K4BaU3O12 (Im-3m): calculated and measured properties

### Volume
| source | value | notes |
|---|---|---|
| r²SCAN+rVV10 | 17 Å³/atom | calculated |
| r²SCAN | 17.18 Å³/atom | calculated |
| experiment | 16.59 Å³/atom | diffraction |

### Lattice constant a
| source | value | notes |
|---|---|---|
| GGA-PBEsol | 8.785 Å | calculated |
| experiment | 8.723 Å | diffraction |